* BeCs2GeSe4 [Fddd, no. 70]: an independent-particle absorption spectrum (r2SCAN+rVV10, shifted to HSE06's gap) birefringence Δn at 589 nm 0.169, n(589 nm) 2.18, computed absorption onset offset E_onset − E_g 0.32 eV
* MgBr2 [Pnma]: r2SCAN+rVV10 computed band gap 4.80 eV [expt.: MgBr2 (P-3m1): band gap 8.2 eV]
* CsAsCl6 [P1, no. 1]: r2SCAN+rVV10 (remark: with a line 80% as strong at 378 cm⁻¹) wavenumber of the most intense Raman band in the 120–400 cm⁻¹ region 282 cm^-1
* IrNaSi [P213, no. 198]: DFT-r2SCAN net magnetic moment μ 0.00 μB/atom
* Sn2InPr [P4/mmm, no. 123]: DFT-PBEsol PBEsol orientation-averaged coefficient of linear thermal expansion α at room temperature in the full quasiharmonic approximation 17.9 ppm/K, fraction of the positive thermal expansion canceled by negative-Grüneisen modes at room temperature (PBEsol) 0.0 %, mismatch of mean α_L(300 K) with 21 × 10⁻⁶ K⁻¹ (DFT-PBEsol) 4.8 ppm/K
* RuHfGe [P-62m, no. 189]: DFT-r2SCAN ρ_calc 12.04 g/cm³, formation energy with respect to competing phases 20 meV per atom, energy of cohesion 6.31 eV atom⁻¹, electronic DOS g(E_F) 0.36 per eV per atom
* KBiC2O6 [C2/c, no. 15]: an optimally tuned hybrid with spin-orbit coupling computed band gap 6.14 eV
* ordered LiI0.5Br0.5 [Pna21, no. 33]: r2SCAN, of the electrons alone, at long wavelengths birefringence 0.012, refractive index n 1.706
* Ga2NiLu [Cmcm, no. 63]: DFT-r2SCAN width of the hyperbolic energy window 0.00 eV, chroma √(a*² + b*²) 8, color coordinate L* 79, CIELAB a* 2, CIELAB b* 8, smallest eigenvalue of the plasma frequency tensor 3.52 eV
* Rh2Mg4Sr3Na [Pm, no. 6], wavelength: 633, thickness: 10: r2SCAN, from the optical spectrum intraband plasma frequency 3.19 eV
* TaNa3O4 [P2/c, no. 13], temperature: 300: DFT-r2SCAN largest eigenvalue of κ_lat (r2SCAN, phonon BTE, T = 300 K) 4.02 W/mK, minimum principal component of κ_ph(300 K) from the BTE at the r²SCAN level 2.37 W/mK, anisotropy factor κ_lat(max)/κ_lat(min) at room temperature from the BTE with the r2SCAN meta-GGA 1.69, lattice contribution to the thermal conductivity at room temperature (directional average, single isotope per element, r2SCAN + BTE) 3.19 W/mK, mode-averaged phonon linewidth normalized by frequency at room temperature with the r2SCAN meta-GGA 2.9 %, ratio of coherence conductivity κ_c to total lattice thermal conductivity κ_L at room temperature (BTE with the r2SCAN functional) 12 %
* SnScNa [P4/nmm, no. 129]: DFT-r2SCAN cell volume per atom 30.6 Å^3/atom
* TiTa8 [I4/mmm]: DFT-r2SCAN solar absorptance α_s (flat surface) 32 %, plasmonic quality factor −ε_1/ε_2 at 633 nm 0.71, R at 633 nm 56 %, VLT of a 10 nm film 46 %
* Bi2LaS4Br [C2/m, no. 12]: r2SCAN+rVV10 (remark: without LO-TO splitting) top zone-centre optical mode 297 cm^-1
* RuRbP [P4/nmm, no. 129]: DFT-r2SCAN intrinsic resistivity at 300 K 30.9 μΩ-cm
* Nb4AgLaO12 [P2, no. 3]: DFT-PBEsol E_f -2.65 eV atom⁻¹
* AlGeI4Br2 [I-42m]: r2SCAN+rVV10 net magnetic moment μ 0.00 μB/atom
* Bi2SnS4 [R-3m]: DFT-r2SCAN (remark: without LO-TO splitting) top zone-centre optical mode 258 cm^-1
* Li2PdAg2 [I4/mmm]: phonons alone in r2SCAN, at 300 K electron λ_mfp(300 K) 22.4 nm
* Pd7NaH2 [Fm-3m, no. 225]: PET-OMAD, quasi-harmonic to first order, on a structure that the potential relaxed and DFT didn't direction-averaged linear CTE at room temperature (MLIP) 17.8 ppm/K, Grüneisen parameter γ at room temperature (MLIP) 2.69, thermal pressure coefficient αK_T at room temperature (MLIP) 7.93 MPa/K, axial thermal expansivity along a at room temperature using a machine-learned force field 17.8 ppm/K, b-axis CTE at room temperature (ML potential) 17.8 ppm/K, axial thermal expansivity (1/c)(dc/dT) at room temperature from an ML potential 17.8 ppm/K
* AuI2Br [P-421m, no. 113], spin polarisation off: r2SCAN+rVV10 ρ_calc 6.43 g/cm³, energy of cohesion 2.12 eV atom⁻¹
* PtIrP [F-43m, no. 216]: DFT-PBEsol E_f -0.35 eV atom⁻¹
* elpasolite InNaK2F6: DFT-HSE06 (remark: without LO-TO splitting) top zone-centre optical mode 528 cm^-1
* NiTaHfP [P21/m, no. 11]: r2SCAN, with a core hole average Ni 2p3/2 core-electron binding energy (CEBE) in the core-hole approach 853.05 eV, maximum Ni 2p3/2 BE difference between sites 0.00 eV
* La4Ge3 [I-43d, no. 220]: DFT-HSE06 E_f -0.96 eV atom⁻¹
* α-LiGaO2 [R-3m]: r2SCAN+rVV10 cell volume per atom 8.7 Å^3/atom [expt.: LiGaO2 (Pna21): volume 10.75 Å³/atom (diffraction)]
* α-HgS: r2SCAN+rVV10 cell volume per atom 23.8 Å^3/atom [expt.: volume 23.55 Å³/atom (diffraction)]
* HfO2 [Pbcn, no. 60]: DFT-r2SCAN shear modulus G 82.8 GPa, elastic modulus (E) 217 GPa [expt.: HfO2 (P21/c): shear modulus 109.2 GPa (powder, sonic resonance at room temperature); HfO2 (monoclinic, P21/c): Young's modulus 240 GPa (298 K)]
* PdAgRb2Cl5 [P4/mmm, no. 123]: DFT-r2SCAN electron effective mass for density of states calculations 0.505 m0, smallest principal value of the conduction-band effective mass tensor 0.512 m0, largest principal value of the conduction-band effective mass tensor 0.526 m0, interband spacing to the next-higher band at the electron band edge 4.66 eV, density of states effective mass of holes m_dh 0.982 m0, smallest principal effective mass of holes 0.435 m0
* Na2CaSiO4 [P213]: DFT-HSE06 computed band gap 5.11 eV
* Cs2TeO4 [C2/m, no. 12]: DFT-HSE06 computed band gap 4.80 eV
* ZnCoTcZr [F-43m, no. 216]: DFT-r2SCAN E_f 0.03 eV atom⁻¹